DFT results

We ran SCAN on alpha-MgH$_{2}$ (P4$_{2}$/mnm) and found that its computed E$_{g}$^dir is 5.230 eV. We ran HSE06@PBE on rhombohedral GaInN$_{2}$ (R-3m) (biaxially strained by -3% in the (0001) plane, cell otherwise fixed) and found that its computed E$_{g}$^dir is 2.109 eV. Experiment gives In0.5Ga0.5N (alloy, wurtzite, P63mc) a band gap of 1.75 eV (film, 295 K, optical absorption). We ran MS2 on antifluorite Rb$_{2}$Se ((001) in-plane biaxial strain of +0.75%) and found that its computed E$_{g}$^dir is 2.514 eV. When CuAu-ordered AlGaAs$_{2}$ (uniaxial strain ε = -2.4% along [001]) is calculated with HSE06@PBE, the computed E$_{g}$^dir is 1.730 eV. When tetragonal CdMgS$_{2}$ (P-4m2) is calculated with PBE0@PBE, the computed E$_{g}$^dir is 3.858 eV. When antifluorite Be$_{2}$C is calculated with GW (G0W0 from PBE), the computed E$_{g}$^dir is 5.317 eV. When rock-salt CaS (Fm-3m) (+1% uniaxial strain along [001]) is calculated with GW (G0W0 from PBE), the computed E$_{g}$^dir is 4.992 eV. As measured, unstrained CaS (Fm-3m) has a smallest direct gap of 5.3 eV. We ran HSE06@PBE on hexagonal diamond Si (P6$_{3}$/mmc) (at 4 GPa) and found that its computed E$_{g}$^dir is 1.817 eV. When Si (Fd-3m) at ambient pressure is measured, the smallest direct gap is 3.4 eV (300 K). When zinc-blende BeS (F-43m) is calculated with GW (G0W0 from LDA), the computed E$_{g}$^dir is 7.342 eV. We ran GW (G0W0 from PBE) on ZnTe (F-43m) (-3.6% biaxial strain in the (001) plane) and found that its computed E$_{g}$^dir is 2.312 eV. Experimentally, unstrained ZnTe (F-43m) has a band gap of 2.2 eV (approximate). We ran DFT-LDA on zinc-blende GaP (F-43m) and found that its computed E$_{g}$^dir is 1.678 eV. As measured, it has a smallest direct gap of 2.76 eV (300 K). When trigonal AlInP$_{2}$ (P3m1) is calculated with DFT-LDA, the computed E$_{g}$^dir is 1.607 eV. As measured, In0.5Al0.5P (zincblende random alloy, F-43m) has a smallest direct gap of 2.6 eV (film, low-temperature optical absorption). We ran DFT (PBE) on rock-salt MgSe (ε = +3% along [110], all other strain components zero) and found that its computed E$_{g}$^dir is 2.245 eV. In the lab, unstrained MgSe (zincblende, F-43m) shows a band gap of 4.0 eV. When α-BeSO$_{4}$ ((001) in-plane biaxial strain of -2%) is calculated with mBJ, the computed E$_{g}$^dir is 10.33 eV. When half-Heusler NiScSb (F-43m) (at 5 GPa) is calculated with hybrid DFT (HSE06), the computed E$_{g}$^dir is 1.702 eV. When BSb (F-43m) is calculated with GW (G0W0 from PBE), the computed E$_{g}$^dir is 3.321 eV.